Computed values

In the lab, AgKC2N2 (P-31c) shows a highest zone-centre phonon of 2159 cm⁻¹ (single crystal, 295 K, Raman). PBEsol predicts that AgKC2N2 (R-3m, no. 166) (remark: without LO-TO splitting) has an ω_max(Γ) of 2192 cm⁻¹.

rVV10 gives C6H9N3Te2 (P21) (remark: without LO-TO splitting) an ω_max(Γ) of 3181 cm⁻¹.

MACE-MPA-0 (machine-learned potential) predicts that Ti2Ir2Zn (P4/mbm) (remark: without LO-TO splitting) has an ω_max(Γ) of 276 cm⁻¹.

SevenNet-l3i5 (machine-learned potential) predicts that TiInF6 (R-3) (remark: doubtful: it relaxed to a cell whose proportions differ from the given one's by over 8%; without LO-TO splitting) has an ω_max(Γ) of 554 cm⁻¹.

rVV10 predicts that tin sesquiselenide (R-3m, no. 166) (remark: without LO-TO splitting) has an ω_max(Γ) of 216 cm⁻¹.

PET-MAD-S 1.6 (machine-learned potential) gives Nb3InN (Cmcm) (remark: without LO-TO splitting) an ω_max(Γ) of 599 cm⁻¹.

PBEsol gives Rb3K3H4Br2 (C2, no. 5) (remark: without LO-TO splitting) an ω_max(Γ) of 619 cm⁻¹.

SevenNet-0 (machine-learned potential) predicts that NpF4 (I41/amd) (remark: doubtful: it relaxed to a cell whose proportions differ from the given one's by over 8%; without LO-TO splitting) has an ω_max(Γ) of 410 cm⁻¹.

PBEsol predicts that Ag2Rh5Mn (I4/mmm, no. 139) (remark: not the ground state; without LO-TO splitting) has an ω_max(Γ) of 257 cm⁻¹.

HSE06 gives Cu3Ti (Pm-3m, no. 221) (remark: doubtful; without LO-TO splitting) an ω_max(Γ) of 233 cm⁻¹.

MACE-MPA-0 (machine-learned potential) gives TiPbP2O8 (C2/m, no. 12) (remark: without LO-TO splitting) an ω_max(Γ) of 1111 cm⁻¹.

SevenNet-0 (machine-learned potential) gives ZnCu3Ca2 (R-3m, no. 166) (remark: without LO-TO splitting) an ω_max(Γ) of 194 cm⁻¹.

PET-OMat-S+D3(BJ) (machine-learned potential) predicts that C13H10N4S5 (C2, no. 5) (at 0.5 GPa) (remark: without LO-TO splitting) has an ω_max(Γ) of 3192 cm⁻¹.

PET-OMat-S (machine-learned potential) predicts that Ga5In3P7Sb (Pm, no. 6) (remark: without LO-TO splitting) has an ω_max(Γ) of 360 cm⁻¹.

PBEsol predicts that Zn2AuEuGe (I4mm, no. 107) (remark: without LO-TO splitting) has an ω_max(Γ) of 213 cm⁻¹.

HSE06 gives PbSiO4 (F-43m, no. 216) (remark: without LO-TO splitting) an ω_max(Γ) of 1074 cm⁻¹.

PET-MAD-S 1.6 (machine-learned potential) predicts that BiAc2Li4K2Sb3 (Cm, no. 8) (remark: without LO-TO splitting) has an ω_max(Γ) of 342 cm⁻¹.

SevenNet-0 (machine-learned potential) predicts that ScCa2BaO4F (I4/mcm, no. 140) (remark: without LO-TO splitting) has an ω_max(Γ) of 637 cm⁻¹.

MACE-MPA-0 (machine-learned potential) gives CuBaSO6 (P312, no. 149) (remark: without LO-TO splitting) an ω_max(Γ) of 650 cm⁻¹.

SevenNet-0 (machine-learned potential) predicts that Ni3Co3FeMn (C2/m, no. 12) (remark: without LO-TO splitting) has an ω_max(Γ) of 263 cm⁻¹.

PET-OMAD-S (machine-learned potential) gives Ga4HfSc (F-43m, no. 216) (remark: without LO-TO splitting) an ω_max(Γ) of 302 cm⁻¹.

PET-OMat-S (machine-learned potential) gives NbZrN (P4/nmm, no. 129) (remark: without LO-TO splitting) an ω_max(Γ) of 514 cm⁻¹.

PBEsol predicts that Zn3Rh12Cr (P4/mmm, no. 123) (remark: without LO-TO splitting) has an ω_max(Γ) of 243 cm⁻¹.

PET-OMat-S (machine-learned potential) predicts that Mn3CrNb4 (P4/mmm, no. 123) (remark: without LO-TO splitting) has an ω_max(Γ) of 292 cm⁻¹.